Task: estimate the a learned potential, harmonic, on a structure that the potential relaxed and DFT didn't result for BaNiGeN (P4/nmm) (element: N).
Answer: lowest Γ-point optical phonon frequency from a machine-learned potential (negative if imaginary) 71 cm⁻¹, MLIP highest zone-center phonon frequency without the non-analytical correction 720 cm⁻¹, lowest phonon frequency at cell-doubling wavevectors from a machine-learning potential (negative if imaginary) 41 cm⁻¹, frequency of the most unstable phonon mode with a machine-learned interatomic potential (negative, or 0 if all modes are stable) 0 cm⁻¹, maximum phonon frequency (machine-learning potential) 720 cm⁻¹ and average phonon frequency from a machine-learning interatomic potential 206 cm⁻¹

Q: What does r2SCAN meta-GGA give for Na₃LuF₆ (Ia-3, #206) (remark: without LO-TO splitting)?
A: The ω_max(Γ) is 484 cm⁻¹.

Task: estimate the r2SCAN meta-GGA result for KHgAs (P4/nmm, #129).
Answer: volumetric mass density 6.20 g/cm3, energy relative to competing phases 121 meV/atom, E_coh per atom 1.73 eV per atom and total DOS at the Fermi energy 0.17 per eV per atom

Task: estimate the DD-r2SCANH with spin-orbit coupling result for Sr₂GaSbO₆ (R-3, #148).
Answer: calculated E_g 4.57 eV
Experimentally, Sr2GaSbO6 (B-site ordered tetragonal double perovskite, I4/m) has a band gap of 3.83 eV (powder, 300 K, diffuse reflectance).

Task: estimate the r2SCAN meta-GGA result for CaMnZnP₂ (P2₁/m, #11).
Answer: electron DOS mass 1.53 m0, smallest principal value of the conduction-band effective mass tensor 0.49 m0, m*_e along the heaviest axis 1.33 m0, interband spacing to the next-higher band at the electron band edge 0.00 eV, valence-band DOS effective mass 0.73 m0 and hole effective mass in the lightest direction 0.21 m0

Task: estimate the PBEsol with the coupling to phonons result for LiZr₂MoIn₂ (P4/mmm, #123).
Answer: linear specific heat coefficient 18.58 mJ/(mol K²)

Task: estimate the r2SCAN meta-GGA result for Zr6PbBi (Pm-3) (remark: the magnetic order is undecided).
Answer: magnetic moment 0.24 μ_B/atom

Task: estimate the r2SCAN, of the electrons alone result for delafossite CuGaO₂.
Answer: index of refraction (n) 2.339 and birefringence 0.308

Q: What does r2SCAN meta-GGA give for K₄Al₃Si₃O₁₂Cl sodalite?
A: The formation enthalpy is -2.95 eV per atom.

Q: What does r2SCAN meta-GGA give for ZrPtSn (F-43m, #216)?
A: The r2SCAN-calculated ε_inf is 15.48.

Q: What does r2SCAN meta-GGA give for PbBeSiO₄ (Cc, #9)?
A: The formation enthalpy is -2.55 eV per atom.

Q: What does r2SCAN meta-GGA give for La5NS4 (R-3m)?
A: The r2SCAN electron-phonon resistivity at room temperature in the lowest-resistivity direction is 25.96 μΩ·cm.

Q: What does r2SCAN+rVV10 give for Rb₂Pt₃S₄ (Fmmm, #69)?
A: The magnetic moment is 0.00 μ_B/atom.

Task: estimate the r2SCAN+U result for LiNbO3-type FeScO₃ (R3c, #161).
Answer: magnetic moment 0.00 μ_B/atom

Task: estimate the r2SCAN meta-GGA result for Na₂BaFeH₆ (F-43m, #216).
Answer: highest Γ-point phonon frequency without LO–TO splitting 1653 cm⁻¹, position of the strongest IR band 1485 cm⁻¹, strength of the most intense infrared absorption line normalised to the summed strength of all lines 79 %, I_IR of the most intense line 6539 km/mol per formula unit and ΣI_IR/V (all modes) 72.07 km/mol per Å³

Q: What does r2SCAN+rVV10 give for NaInAl2Te4 (I422)?
A: The total (electronic + ionic) dielectric constant is 32.7.

Q: What does DFT (PBEsol) give for Na₂TeO₄ (Pbam, #55)?
A: The formation enthalpy is -1.45 eV per atom.
In experiments on Na2TeO4 (phase not stated), the formation enthalpy is -313 kcal/mol, or -1.94 eV/atom (298 K).

Task: estimate the phonons alone in r2SCAN, at 300 K result for LiNi₃Al₄ (P4/mmm, #123).
Answer: electronic mean free path ℓ at room temperature calculated with r²SCAN 12.5 nm

Task: estimate the r2SCANh result for CrTeCl (P3m1).
Answer: r2SCANh band gap 0.95 eV and E_g,dir − E_g (r2SCANh) 1.52 eV

Q: What does r2SCAN+rVV10 give for FeAlO₂(OH)₂ (Pm, #6)?
A: The volumetric mass density is 4.05 g/cm3, the energy relative to competing phases is 48 meV/atom and the E_coh per atom is 5.07 eV per atom.

Task: estimate the r2SCAN+rVV10 result for Na4CdP2 (R-3m).
Answer: volumetric mass density 2.44 g/cm3, energy relative to competing phases 19 meV/atom and E_coh per atom 2.29 eV per atom

Q: What does r2SCAN+rVV10 give for Li4RhH4 (I4/m)?
A: The magnetic moment is 0.00 μ_B/atom.

Q: What does r2SCAN+rVV10 give for Tl₃InCl₄ (Pmm2, #25) (remark: without LO-TO splitting)?
A: The ω_max(Γ) is 189 cm⁻¹.

Q: What does PBEsol, Reuss's bound at 300 K give for ThRuBN (P4/nmm, #129)?
A: The bulk modulus in the Reuss approximation at room temperature calculated with the PBEsol functional is 218 GPa.

Q: What does r2SCAN+rVV10 give for K₂TeI₂Cl₄ (Pnnm, #58)?
A: The magnetic moment is 0.00 μ_B/atom.

Q: What does anisotropic Eliashberg theory in PBEsol give for ε-Ti₂N?
A: The superconducting critical temperature T_c (anisotropic Migdal–Eliashberg) is 0.0 K.

Q: What does phonons at Γ and the response to a field (r2SCAN+D4) give for Bi2S3 (P-3m1) (temperature: 300, bands: hse06, carriers: electrons, doping: 19)?
A: The static permittivity entered in the AMSET transport calculation is 52.3 and the effective polar phonon frequency in energy units is 32 meV.

Q: What does r2SCAN meta-GGA give for Cs₂GeBrCl₃ (Aem2, #39)?
A: The ion-clamped dielectric constant is 3.72.

Task: estimate the r2SCAN meta-GGA result for Cs₂LaI₃Br₂ (Cmcm, #63).
Answer: calculated smallest direct gap 2.65 eV

Q: What does PBEsol with the coupling to phonons give for Ti₃MoC₄ (Pm-3m, #221)?
A: The linear specific heat coefficient is 11.30 mJ/(mol K²).

Task: estimate the r2SCAN meta-GGA result for MoSI (F-43m, #216).
Answer: ion-clamped dielectric constant 8.51, lowest optical phonon frequency at Γ 87 cm⁻¹, maximum zone-center phonon frequency with LO-TO splitting 451 cm⁻¹ and inverse effective dielectric constant (1/ε_∞ − 1/ε_0) 0.0047

Q: What does DFT (PBEsol) give for thiospinel CuIr2S4 (Fd-3m)?
A: The fully quasi-harmonic average linear thermal expansivity at room temperature using the PBEsol functional is 7.3 ×10⁻⁶ K⁻¹ and the PBEsol percentage of the other modes' thermal expansion cancelled at room temperature by phonons that stiffen on expansion is 7 %.